DFT results

At the r²SCAN+rVV10 level, V₂O₃(SO₄)₂ [C2/c, No. 15] shows a bulk modulus K of 42 GPa. At the r²SCAN level, rock-salt LuTe [Fm-3m] shows a net spin moment of 0.00 Bohr magnetons per atom. According to HSE06, SrMn₄O₈ [P2₁/c, No. 14] has a calculated band gap Eg of 3.16 eV. According to r²SCAN+rVV10, monoclinic Na3YCl6 [P21/c] has an enthalpy of formation of -2.37 eV/atom. At the r²SCAN level, Y2Ir2Ge [C2/c] shows a shear modulus of elasticity of 42 GPa and a Young's modulus of elasticity of 113 GPa. At the PBEsol+DMFT at 600 K with a fixed double counting, paramagnetic level, Mn₂GaC MAX phase [P6₃/mmc, No. 194] shows a DMFT-calculated electronic gap of the paramagnet of 0.0 eV, a maximum instantaneous local moment along a single axis (DMFT) of 2.47 μB and a long-time local moment from DMFT of 1.68 μB. According to HSE06, RbLiCdO2 [C2/m] has a calculated band gap Eg of 2.86 eV. According to r²SCAN, Fe₆Ga₂B [Fm-3m, No. 225] has a net spin moment of 1.62 Bohr magnetons per atom. According to r²SCAN+rVV10, the Cd₂ZnTe₂Se(100) surface [Cmc2₁, No. 36] has a specific surface energy of 0.37 J/m2. According to r²SCAN+rVV10, CsLi2Bi [Pmmn] has a ρ of 4.48 g cm⁻³, an energy relative to the most stable decomposition products of -22 meV atom⁻¹ and a crystal binding energy relative to isolated atoms of 2.26 eV/atom. At the r²SCAN level, Na₃ScBr₆ [P-31c, No. 163] shows a volume per atom of 30.0 Å^3/atom. When it is measured, the volume is 29.78 Å³/atom (diffraction). According to HSE06, BaCaNi₃Ge₂ [Pmma, No. 51] has a calculated band gap Eg of 0.00 eV.